{"compound": "Al4AsPSb2", "space_group": "#8", "method": "MS2", "remark": "doubtful", "average electron effective mass [mₑ]": 0.17}
{"compound": "Al2CNZr4", "space_group": "#164", "system": "substitutional oxygen impurity at the carbon site, 1 of 4 replaced", "method": "GGA-PBEsol", "density of states within about 0.4 eV of the Fermi energy [states/eV per atom]": 0.382}
{"compound": "(001) OSZr surface", "space_group": "#198", "system": "film 8.5 angstroms in thickness", "method": "GGA-PBEsol", "nearest-neighbor distance averaged over all atoms [Å]": 2.156, "film thickness measured between the outermost atomic centers [Å]": 6.975, "shortest interatomic distance [Å]": 1.900}
{"compound": "GaIn3P4", "space_group": "#215", "experimental value": "In0.75Ga0.25P (P63mc): band gap 1.6 eV (nanostructure, 10 K, photoluminescence assigned to band-to-band emission)", "method": "HSE06@PBE", "calculated VBM–CBM gap [eV]": 1.6}
{"compound": "BiI3-type Cl3Fe", "experimental value": "ordered moment 4.3 μB (for Fe, 4.2 K, neutron diffraction)", "method": "rev-vdW-DF2", "remark": "not the ground state", "largest single-site spin moment (m_max) [μB]": 3.838}
{"compound": "CdHgTe2", "space_group": "#160", "system": "neutral mercury vacancy, supercell size: 28 atoms", "method": "WC", "remark": "doubtful: the moment doesn't fit the electron count, so bands are partly filled on this k-mesh", "M_tot per cell [μB]": 0.577, "largest single-site spin moment (m_max) [μB]": 0.073}
{"compound": "MoS2Se2W", "space_group": "#187", "system": "neutral sulfur antisite on the tungsten site, supercell size: 24 atoms", "method": "rev-vdW-DF2", "avg. 1NN radial relaxation around the defect (+ outward, − inward) [Å]": 0.042, "maximum host-atom displacement [Å]": 0.072}
{"compound": "CoAgCuIn", "space_group": "P3m1", "method": "MACE-MPA-0 (machine-learned potential)", "E_form [eV atom⁻¹]": 0.2}